DFT results

* (10-10)-oriented Pb6STe5 surface (P-3m1), 7.8 Å film: DFT (LDA) electron affinity 4.21 eV
* (110)-oriented HfRb4Te4 surface (I-42m), 10.5 Å film: DFT-PBEsol electron affinity 1.94 eV
* (11-20)-oriented BiMgBaH surface (P3m1), 12.0 Å film: DFT-r2SCAN electron affinity 2.69 eV
* Y2CBr2 (R-3m), sheet, 1 layer: r2SCAN+D3(BJ) electron affinity 4.67 eV
* (001)-oriented HfCu2S2Se surface (C2/m), 13.3 Å film: DFT-r2SCAN electron affinity 3.81 eV
* KCs2I3, (11-20)-oriented slab, about 10 Å thick ({110} on the underlying cubic axes): SG4 electron affinity 1.45 eV
* Pt2Hf2S3Se5, neutral missing selenium atom (site 2 of 3) in a sheet, 36-atom cell: DFT-HSE06 (remark: doubtful) electron affinity 4.69 eV
* (10-10)-oriented MgCsI3 surface (P6_3/mmc), 14.1 Å film: DFT (LDA) electron affinity 2.25 eV
* NiO2 (P6_3mc), two-dimensional structure, 4 layers: HSEsol electron affinity 6.95 eV
* (100)-oriented GaIn4P4Sb surface (Imm2), 4.2 Å film: DFT-HSE06 electron affinity 3.77 eV
* Ba2CdTeO6 (Fm-3m), (110) surface, 5.9 Å film: DFT-r2SCAN electron affinity 4.31 eV
* (100)-oriented MnCaCsCl6 surface (C2), 13.8 Å film: DFT-PBEsol electron affinity 5.77 eV
* (11-20)-oriented BiCuS2 surface (R-3m), 8.3 Å film: r2SCAN+D4 electron affinity 3.41 eV
* HMnCl3, indium incorporated on the manganese sublattice in a sheet, 1 in 6: DFT-PBEsol (remark: not the ground state) electron affinity 4.83 eV
* (100)-oriented CoSb2-type RhP2 surface, 10.6 Å film: HISS electron affinity 5.38 eV
* ordered HfSe1.25Te0.75 (Pm), two-dimensional structure, 1 layer: TM electron affinity 4.91 eV
* Bi2ZnF12, two-dimensional structure: DFT-r2SCAN electron affinity 8.06 eV
* (010)-oriented HfCu2Tl2Se4 surface (C2/m), 5.8 Å film: HISS+SOC electron affinity 3.35 eV
* (110)-oriented Bi3CuO6 surface (P2/m), 9.5 Å film: HSEsol electron affinity 4.78 eV
* ZrSn3S7Se (Pm), sheet, 1 layer: DFT (LDA) electron affinity 6.09 eV
* TaScO4 (P2/m), two-dimensional structure, 2 layers: DFT-r2SCAN electron affinity 4.31 eV
* GeS (P3m1), sheet, 2 layers: HSEsol (remark: doubtful) electron affinity 4.90 eV; vs observed: GeS (Pnma): electron affinity 4.11 eV (photoemission ionisation energy minus band gap)
* (11-20)-oriented TlScGeBr6 surface (P312), 10.5 Å film: DFT-PBEsol electron affinity 3.80 eV
* Pb7S3Se4 (C2/m), (100) surface, 8.6 Å film: DFT-HSE06 electron affinity 3.83 eV